Computed values

[VASP (PBEsol with hybrid band edges)] Si with 20% Ge, doped with 10^19.15 cm⁻³ B, grown at 700 °C (remark: in holes, at the solubility limit): log10 doping limit (cm⁻³) = 18.76
[RPBE] TbNiSi₂ [Cmcm], (110) slab (remark: on (110), nearest to Si): dissociative adsorption barrier of gas-phase N₂ (RPBE) = 1.17 eV, activation barrier Ea for N₂(ads) dissociation calculated with the RPBE functional = 1.53 eV, RPBE energy of the N₂ dissociation transition state relative to the gas-phase molecule and clean surface = 1.17 eV, RPBE dissociative adsorption energy of N₂ (adjacent fragments) = -0.42 eV
[DFT (r2SCAN)] Co2Al5 [P63/mmc]: E_f = -0.41 eV atom⁻¹; vs experiment: formation enthalpy = -290 kJ/mol (experimental value quoted from de Boer et al.)
[r²SCAN+rVV10] scheelite SrWO₄ [I4₁/a], (001) slab: ionization energy = 7.49 eV
[r²SCAN+rVV10] AcCBr [C2/m]: E_f = -1.25 eV atom⁻¹
[our DFT code (PBEsol)] SiC: 4H-SiC with 1 B, 2 C and 1 N added, and 1 Si removed, in charge state +1, structure f1442c: energy relative to the initial configuration = 0.92 eV
[DFT (r2SCAN)] O3-NaScO2 [R-3m]: ionisation energy of a hydrogen-like donor = 174.85 meV, hydrogenic donor radius = 3.3 angstrom, static relative permittivity εr screening a point charge = 13.7
[hybrid DFT (HSE06)] ZnBeSe₂ [Pna2₁]: calculated direct gap Eg^dir = 3.70 eV
[r²SCAN+rVV10] ThGeSe [P2₁/m]: mass per unit volume = 8.79 g/cm³, cohesive energy (E_coh) = 5.83 eV atom⁻¹, DOS at the Fermi level = 0.113 per eV per atom; vs experiment: ThGeSe (P4/nmm): density = 8.91 g/cm³ (from X-ray cell)
[DFT (PBE)] BaSrAgSi [Pmmn], (001) slab: work function φ = 2.07 eV
[DFT (r2SCAN)] TcAl₆ [Cmcm]: volume per atom = 15.9 Å³ per atom
[our DFT code (PBEsol)] Si: silicon with 3 P added and 4 Si removed, in charge state +1, structure 30b46e: energy relative to the initial configuration = -0.12 eV